Computed values

ordered In0.5Ga0.5As in P1, neutral In-on-Ga antisite (In_{Ga}) (site 1 of 3), 24-atom simulation cell
functional: r2SCAN meta-GGA
average nearest-neighbor outward relaxation at the defect site: 0.120 angstrom
greatest distance moved by any host atom: 0.128 angstrom

tetragonal stannous fluoride(001) surface, t_film = 10.3 Å
functional: DFT (PBEsol)
γ_surf: 0.18 J/m2

perovskite YTiO3(100) surface in Pnma, t_film = 8.6 Å
functional: DFT (PBE)
near-Fermi-level density of states (DOS, window half-width ≈ 0.2 eV): 0.256 states/eV per atom
spin polarisation in the vicinity of the Fermi level: 91.11 %
maximum site-projected spin moment: 0.531 Bohr magnetons

ThCu2H2 in P6/mmm, neutral Th vacancy (V_{Th}), 30-atom simulation cell
functional: DFT-LDA
near-Fermi-level density of states (DOS, window half-width ≈ 0.4 eV): 0.409 states/eV per atom

Cd3SSe2 in Cm
functional: PBE0
theoretical largest gap near EF: 2.515 eV
theoretical ε(lowest unoccupied) − ε(highest occupied): 2.515 eV

graphite (carbon) in P6_3/mmc, 2D form, 2L
functional: r2SCAN meta-GGA
remark: doubtful
work function: 4.35 eV
measured: C (graphene, P63/mmc): work function = 4.6 eV (monolayer)

FeSi-type ruthenium monosilicide(001) surface, t_film = 16.6 Å
functional: DFT (PBEsol)
work function: 4.76 eV

Cd2PI in P3m1
functional: revTPSS
remark: doubtful: it includes the strain energy of another functional's geometry
ΔEf: -0.17 eV atom⁻¹